Simulation summary

## CaMg$_2$Sb$_2$ (space group #164), under 2 GPa pressure
GGA-PBEsol results
volume: 26.7 Å³ per atom
measured: CaMg2Sb2 (P-3m1) at ambient pressure: volume = 28.51 Å³/atom (diffraction)

## C (space group #166), -3% equibiaxial strain in (0001)
optB88-vdW results
volume: 8.5 Å³ per atom
measured: unstrained C (Fd-3m): volume = 5.67 Å³/atom (303 K, diffraction)

## CdMgSSe (space group #156)
GGA-PBEsol results
volume: 25.4 Å³ per atom

## Zr$_3$TiNi$_4$Sn$_4$ (space group #215)
GGA-PBE results
volume: 18.9 Å³ per atom

## LuAuGe (space group P63mc), +3% biaxial strain in the (0001) plane
GGA-PBEsol results
volume: 20.2 Å³ per atom
measured: unstrained LuAuGe (P63mc): volume = 19.68 Å³/atom (diffraction)

## half-Heusler TiNiSn
GGA-PBEsol results
volume: 16.8 Å³ per atom
measured: volume = 17.44 Å³/atom (diffraction)

## CdZn2S2Te (space group P3m1)
GGA-PBE results
volume: 25.2 Å³ per atom

## ZnSe, -1% equibiaxial strain in (001)
GGA-PBE results
volume: 23.4 Å³ per atom
measured: unstrained ZnSe (F-43m): volume = 22.76 Å³/atom (diffraction)

## Cu3Au-type NaPb$_3$
GGA-PBE results
volume: 30.2 Å³ per atom
measured: volume = 29.13 Å³/atom (diffraction)

## AlB$_2$N$_3$ (space group #119), -0.8% equibiaxial strain in (001)
MS2 results
volume: 7.2 Å³ per atom

## B2 RhAl (space group Pm-3m), at 3 GPa
rev-vdW-DF2 results
volume: 13.3 Å³ per atom

## Cd$_2$SeTe (space group #160)
Stillinger-Weber (force field) results
volume: 30.7 Å³ per atom

## PtS (space group P42/mmc), +0.5% uniaxial strain along [001]
GGA-PBEsol results
volume: 18.3 Å³ per atom
measured: unstrained PtS (P42/mmc): volume = 18.36 Å³/atom (diffraction)

## TaTiMo (space group P3m1)
AM05 results
volume: 16.2 Å³ per atom

## CdZn$_2$S$_3$ (space group #156)
Stillinger-Weber (force field) results
volume: 21.4 Å³ per atom

## BAl$_2$As$_3$ (space group #119)
PET-OMAD-S+D3(BJ) (machine-learned potential) results
volume: 19.1 Å³ per atom